## TiFeRuSi (titanium iron ruthenium silicide) (F4̄3m), (110) facet, treated as non-magnetic
DFT (r2SCAN) results
work function: 4.38 eV

## Mg₂₅SnSe₂₇ (magnesium tin selenide) (Cm)
r2SCAN+rVV10 results
shear modulus: 16 GPa
Young's modulus: 44 GPa

## MgBe₃Te₄ (magnesium beryllium telluride) (P6₃mc)
r2SCAN+rVV10 results
formation energy: -0.55 eV/atom

## Ba₃Cu₂ScInO₅Te₂ (010) (Cmmm)
DFT (r2SCAN) results
remark: may be polar
surface energy: 1.13 J/m2

## Ca₅O₄Te (103̄) (P2₁/m)
DFT (r2SCAN) results
surface energy: 0.48 J/m2

## manganese aluminum (P4/nmm)
DFT (r2SCAN) results
largest atomic moment: 3.19 μB
magnetisation: 0.00 T
size of the spin polarisation at Fermi level: 0.00 %
lead of parallel spins over the best other order: -105 meV per magnetic atom
lab value: MnAl (phase not stated): saturation magnetisation = 0.73 T; MnAl (τ, P4/mmm): ordered moment = 1.94 μB (for Mn)

## lutetium pyrogermanate (C2/m)
hybrid DFT (HSE06) results
formation energy: -2.69 eV/atom

## CaCuN (P42/mmc)
DFT (r2SCAN) results
net magnetic moment: 0.00 μB/atom

## Y2ON (R-3m), (10-17) surface
DFT (r2SCAN) results
work function: 2.20 eV

## BaB₂C₂ (P4/mbm)
DFT (r2SCAN) results
density: 4.57 g/cm³
cohesive energy: 6.23 eV/atom
states at Fermi level: 0.043 per eV per atom

## Cu₂InAlSe₄ (copper indium aluminum selenide) (I4̄)
hybrid DFT (HSE06) results
calculated least direct gap: 1.50 eV
calculated band gap with spin-orbit coupling: 1.43 eV
density: 5.19 g/cm³
energy above competing phases: 3 meV/atom

## In₃AsTe₃ (Cm)
r2SCAN+rVV10 results
calculated band gap: 0.11 eV

## Cs₂MnSe₂ (cesium manganese selenide) (P2/m)
r2SCAN+rVV10 results
density: 3.77 g/cm³
energy above competing phases: 45 meV/atom
cohesive energy: 3.36 eV/atom

## Sc2PtGe6 (Cmmm), (150) surface
DFT (r2SCAN) results
work function: 4.13 eV

## LiAlSi2N4 (Pbca)
DFT (r2SCAN) results
shear modulus: 115 GPa
Young's modulus: 287 GPa

## ZnSe (P-3m1)
r2SCAN+rVV10 results
volume: 27.8 Å³/atom
lab value: ZnSe (F-43m): volume = 22.76 Å³/atom (diffraction)

## WNi9Zn2 (I4/mmm)
DFT (r2SCAN) results
remark: the magnetic order is undecided
net magnetic moment: 0.00 μB/atom

## Na₂(NO₂)(NO₃) (C2)
DFT (r2SCAN) results
volume: 12.4 Å³/atom

## ZrGa2-type TiAl₂
DFT (r2SCAN) results
net magnetic moment: 0.00 μB/atom

## NaGa(PO4)F (C2/c)
DFT (r2SCAN) results
bulk modulus: 108 GPa

## HgInGaS₄ (mercury indium gallium sulfide) (I4̄)
HSE06+D3 results
volume: 23.5 Å³/atom

## NaBa₄Lu₃H₆O₆ (P2₁/c)
HSEsol results
net magnetic moment: 0.00 μB/atom

## Lu₈O₁₁ (lutetium oxide) (P1), (113) facet
DFT (r2SCAN) results
remark: may be polar
surface energy: 1.11 J/m2

## Ca₂RuCl₆ (calcium ruthenium chloride) (C2/m), neutral ruthenium-site vacancy
DFT (r2SCAN) results
remark: unsure
change of the net moment by a vacancy: 0.00 μB